{"compound": "tetragonal MnNa2Ge2Se6", "space_group": "I4/mcm, No. 140", "method": "BLYP", "spin contribution to the Mn magnetic moment [μ_B]": 4.17}
{"compound": "orthorhombic In4Te3", "space_group": "Pnnm, No. 58", "system": "cell and ions relaxed in r2SCAN+rVV10", "method": "HSE06", "calculated band gap Eg [eV]": 0.47, "expt.": "band gap 0.48 eV"}
{"compound": "beta-MoAg2O4", "method": "B3LYP", "remark": "the highest of several", "νLO(Γ) [cm^-1]": 873}
{"compound": "cubic LiF", "space_group": "Fm-3m, No. 225", "method": "PBEsol", "E_f [eV per atom]": -2.96, "expt.": "formation enthalpy -145.5 kcal/mol (293 K)"}
{"compound": "hcp Lu", "method": "PBE+D3", "orientation-averaged shear modulus G [GPa]": 35.4, "polycrystalline elastic modulus E [GPa]": 85.9, "effective isotropic Poisson ratio": 0.212, "elastic stiffness constant C11 [GPa]": 98.7, "elastic stiffness constant C12 [GPa]": 29.4, "elastic stiffness constant C13 [GPa]": 22.3, "expt.": "shear modulus 27.2 GPa (hcp), Young's modulus 68.6 GPa (CRC handbook value), Poisson's ratio 0.261 (298 K), C11 88.96 GPa (hcp, single crystal, 147.4 K), C12 32 GPa (hcp, single crystal, 300 K), C13 28 GPa (hcp, single crystal, 300 K)"}
{"compound": "zircon-type VTbO4", "method": "PBE0", "E_f [eV per atom]": -3.19}
{"compound": "orthorhombic Be4Si2O9H2", "space_group": "Cmc2_1, No. 36", "method": "optB88-vdW", "orientation-averaged shear modulus G [GPa]": 75.7, "polycrystalline elastic modulus E [GPa]": 169, "effective isotropic Poisson ratio": 0.116, "elastic stiffness constant C11 [GPa]": 210, "elastic stiffness constant C12 [GPa]": 9.4, "elastic stiffness constant C13 [GPa]": 24.1}
{"compound": "Cs2CdSn3Se8", "space_group": "P212121", "method": "HSE06", "calculated minimum vertical gap between the valence and conduction bands [eV]": 2.35, "expt.": "band gap 2.16 eV (orthorhombic)"}
{"compound": "orthorhombic Li2SiO3", "space_group": "Cmc2_1, No. 36", "method": "r2SCAN", "unit-cell edge length a [angstrom]": 9.359, "unit cell dimension b [angstrom]": 5.367, "c lattice constant [angstrom]": 4.658, "expt.": "a = 9.36, b = 5.395, c = 4.675 Å (diffraction, on the paper's own axes)"}
{"compound": "monoclinic V2Ba2Te2O11", "space_group": "P2_1/m, No. 11", "method": "r²SCAN+rVV10", "calculated minimum vertical gap between the valence and conduction bands [eV]": 3.52}
{"compound": "Sr5Nb4O15", "space_group": "P-3c1", "method": "HSEsol", "calculated band gap Eg [eV]": 4.47, "expt.": "band gap 4.04 eV (powder, diffuse reflectance onset)"}
{"compound": "tetragonal BiOCl", "space_group": "P4/nmm", "system": "on the r2SCAN+rVV10 structure", "method": "evGW0", "calculated minimum vertical gap between the valence and conduction bands [eV]": 4.49, "expt.": "smallest direct gap 3.5 eV (298 K, optical absorption)"}
{"compound": "orthorhombic ZrLa2S5", "space_group": "Pnma, No. 62", "method": "PBEsol", "unit-cell edge length a [angstrom]": 11.299, "unit cell dimension b [angstrom]": 8.186, "c lattice constant [angstrom]": 7.303, "expt.": "a = 11.478, b = 8.201, c = 7.38 Å (100 K, diffraction, on the paper's own axes)"}
{"compound": "beta-PbO2", "space_group": "P4_2/mnm, No. 136", "method": "HSE06+D3", "calculated minimum vertical gap between the valence and conduction bands [eV]": 0.49}
{"compound": "B2 InPd", "method": "vdW-DF2", "unit-cell edge length a [angstrom]": 3.439, "expt.": "a = 3.25 Å (B2)"}
{"compound": "alpha-Cr2O3", "method": "PBE", "remark": "without LO-TO splitting", "highest Γ-point phonon frequency [cm^-1]": 616}
{"compound": "L12-ordered Pt3Cr", "method": "BLYP", "net magnetization [μB/atom]": 0.69, "expt.": "saturation moment per atom 0.63 μB (spontaneous magnetization)"}
{"compound": "Y3Fe5O12", "space_group": "Ia-3d", "method": "PBE+D3", "ε(0)": 26.6, "expt.": "static permittivity 16 (garnet, ceramic, over 97% dense)"}
{"compound": "alpha-GaCuO2", "method": "LDA", "unit-cell edge length a [angstrom]": 2.936, "c lattice constant [angstrom]": 16.923, "expt.": "a = 3.028, c = 17.112 Å (diffraction)"}
{"compound": "corundum-type V2O3", "space_group": "R-3c", "method": "r2SCAN", "elastic stiffness constant C33 [GPa]": 355, "elastic stiffness constant C44 [GPa]": 96.4, "elastic stiffness constant C66 [GPa]": 92.5, "expt.": "C33 336 GPa (high-temperature metallic phase, 273 K), C44 80 GPa (high-temperature metallic phase, 273 K)"}
{"compound": "rhombohedral Ca2N", "space_group": "R-3m, No. 166", "method": "revTPSS, Reuss's bound, as under hydrostatic pressure", "K0 [GPa]": 33, "expt.": "bulk modulus 48.9 GPa (powder, synchrotron XRD in a diamond anvil cell without pressure medium)"}
{"compound": "stibnite Sb2S3", "space_group": "Pnma, No. 62", "method": "PBE0", "characteristic Debye temperature Θ [K]": 181, "expt.": "Debye temperature 310 K (orthorhombic)"}
{"compound": "danburite (CaSi2B2O8)", "method": "r2SCAN", "ε(0)": 7.0, "expt.": "static permittivity 6.74 (by parallel-plate capacitance, on a single crystal)"}
{"compound": "3C-SiC", "space_group": "F-43m, No. 216", "method": "PBE", "remark": "of the electrons alone, at long wavelengths", "refractive index": 2.65, "n_max − n_min": 0.000, "expt.": "refractive index 2.6525 (β, at 589 nm); SiC (α (4H or 6H)): size of the birefringence 0.043 (single crystal, at 589 nm)"}
{"compound": "α-MnSO4", "method": "rVV10", "remark": "in its own antiferromagnetic order", "net magnetization [μB/atom]": 0.00}
{"compound": "rock-salt EuTe", "space_group": "Fm-3m, No. 225", "method": "PBEsol, at 300 K with vibrations, on the crystal relaxed again in that", "average volume per atom [A^3/atom]": 33.1, "expt.": "volume 35.68 Å³/atom (diffraction)"}
{"compound": "α-MnAs", "space_group": "P6_3/mmc, No. 194", "method": "PET-OMat (a learned potential that was trained on PBE), at its own relaxed structure and not DFT's", "E_f [eV per atom]": -0.21, "expt.": "formation enthalpy -56.9 kJ/mol"}
{"compound": "cubic ScF3", "space_group": "Pm-3m, No. 221", "method": "optB86b-vdW", "calculated minimum vertical gap between the valence and conduction bands [eV]": 6.76}
{"compound": "monoclinic Zn2MoO7Te", "space_group": "P2_1, No. 4", "system": "r2SCAN-optimized structure", "method": "G0W0@HSE06", "calculated minimum vertical gap between the valence and conduction bands [eV]": 6.12}
{"compound": "cubic SrN2O6", "space_group": "Pa-3, No. 205", "method": "r²SCAN0", "calculated minimum vertical gap between the valence and conduction bands [eV]": 7.19}
{"compound": "melilite-type MgCa2Si2O7", "method": "PBE", "elastic stiffness constant C33 [GPa]": 143, "elastic stiffness constant C44 [GPa]": 19.3, "elastic stiffness constant C66 [GPa]": 58.7, "expt.": "C33 151 GPa (295 K, piezoelectric resonance), C44 30 GPa (295 K, piezoelectric resonance), C66 54 GPa (295 K, piezoelectric resonance)"}
{"compound": "triclinic BaPdI4O12", "space_group": "P1, No. 1", "method": "HSE06", "calculated minimum vertical gap between the valence and conduction bands [eV]": 3.98, "expt.": "band gap 1.97 eV (UV-vis diffuse reflectance)"}